compound, symmetry, method, minimum vertical QP gap in eigenvalue-only self-consistent GW with fixed W (evGW0) [eV], expt.
CaAs2O6, P-31m, evGW0 from r2SCAN, 7.26, -
monoclinic wolframite ScNbO₄, -, evGW0 from r2SCAN, 5.91, "band gap = 4.8 eV (monoclinic wolframite-type, powder, UV-vis diffuse reflectance)"
CsSb2F7, C2/c, evGW0 from r2SCAN, 7.98, -
orthorhombic BaCd₂O₃, "Immm, no. 71", evGW0 from r2SCAN, 2.50, -
tetragonal AgMg₂GaTe₄, "I-42m, no. 121", evGW0 from r2SCAN, 2.66, -
tetragonal MgZrN₂, "I4₁/amd, no. 141", evGW0 from r2SCAN, 1.73, -
CdCN2, R-3m, evGW0 from r2SCAN, 4.31, -
tetragonal MgGa₂SnN₄, "I-42m, no. 121", evGW0 from r2SCAN, 2.74, -
tetragonal ordered Cd₀.₅Zn₀.₅Te, "I-42d, no. 122", evGW0 from r2SCAN, 2.13, -
YMoB4, Pbam, evGW0 from r2SCAN, 0.49, band gap = 0.28 eV (resistivity vs temperature)
orthorhombic AuInTe₂, "Ibam, no. 72", evGW0 from r2SCAN, 1.61, -
Sn3WO6, R-3, evGW0 from r2SCAN, 1.81, -
monoclinic Zn₂Al₂S₅, "C2, no. 5", evGW0 from r2SCAN, 4.83, -
orthorhombic SrZnO₂, "Pnma, no. 62", evGW0 from r2SCAN, 4.78, "SrZnO2 (Pnma): band gap = 3.95 eV (nanostructure, optical absorption edge)"
cubic Mg₂Ge, -, evGW0 from r2SCAN, 1.98, "smallest direct gap = 1.64 eV (antifluorite, E0 transition at k = 0, tentative assignment, electroreflectance)"
monoclinic WO3, P21/c, evGW0 from r2SCAN, 3.30, "smallest direct gap = 3.5 eV (direct optical gap, photoelectrochemical)"
CdP4, P21/c, evGW0 from r2SCAN, 1.26, band gap = 0.91 eV
orthorhombic Cs₂SnP₂, "Ibam, no. 72", evGW0 from r2SCAN, 3.11, -
orthorhombic Ag₂SiO₃, "P2₁2₁2₁, no. 19", evGW0 from r2SCAN, 2.61, -
CaAlSiO4F, C2/c, evGW0 from r2SCAN, 9.24, -
Mg3TeSe2, Cc, evGW0 from r2SCAN, 4.27, -
rhombohedral ordered MgSe₀.₇₅S₀.₂₅, "R3m, no. 160", evGW0 from r2SCAN, 4.88, -
cubic ordered In₀.₇₅Ga₁.₂₅O₃, "Ia-3d, no. 230", evGW0 from r2SCAN, 4.03, -
trigonal GaGeO₃, "P-31m, no. 162", evGW0 from r2SCAN, 5.06, -